Cu₂NaSbS₄ (I4̄2m, tetragonal) by r²SCAN => average volume per atom 21.6 Å3/atom
LuPdSi (Pnma) by PBE => average volume per atom 18.1 Å3/atom
Bi₃Ag₂Pd (P6₃/mcm, hexagonal) by r²SCAN => average volume per atom 24.8 Å3/atom
Pb₃La₄ (I4̄3d, cubic) by r2SCAN+rVV10 => calculated E_gap 0.00 eV
MoF₃ (Pm3̄m, cubic) by constrained RPA (on PBEsol's bands without spin) => constrained-RPA on-site interaction U for the frontier d manifold 5.8 eV, cRPA Hund's coupling J for the frontier d bands 0.38 eV, cRPA U/W ratio of the frontier d bands 3.00, ratio of the intersite electron-transfer energy cost to the hopping-induced orbital broadening 3.48
CaRbSb (P6₃/mmc, hexagonal) by r2SCAN+rVV10 => net magnetic moment μ 0.00 μB/atom
HfY₂CaO₆ (Cmm2, orthorhombic) by HSE06 => average volume per atom 14.9 Å3/atom
D022 Ni₃Ta by PBE => average volume per atom 12.4 Å3/atom [experiment: volume 12.26 Å³/atom (diffraction)]
K2TlRhF6 (R3) by r²SCAN => volumetric mass density 4.82 g/cm^3, cohesive energy E_c 3.85 eV/atom
Bi₂NiTi₅ (I4/mcm, tetragonal) by LDA => enthalpy of formation -0.28 eV/atom
Al₂BaS₄ (Fddd, orthorhombic) by r²SCAN => enthalpy of formation -1.74 eV/atom
FeMnBa₂O₆ (P4/mmm, tetragonal) by r²SCAN => volumetric mass density 6.59 g/cm^3, cohesive energy E_c 5.23 eV/atom, total DOS at the Fermi energy 0.154 per eV per atom
ZrSr₄N₄ (Cmcm, orthorhombic), non-spin-polarized by PBE => volumetric mass density 4.56 g/cm^3, cohesive energy E_c 4.50 eV/atom
Be₄FeV (P3̄m1, trigonal) by r²SCAN => enthalpy of formation -0.24 eV/atom
Cs2NiGeBr6 (R3m) by r²SCAN => average volume per atom 33.0 Å3/atom
Cu₆LaCa₂ (P6/mmm, hexagonal) by r²SCAN => average volume per atom 19.9 Å3/atom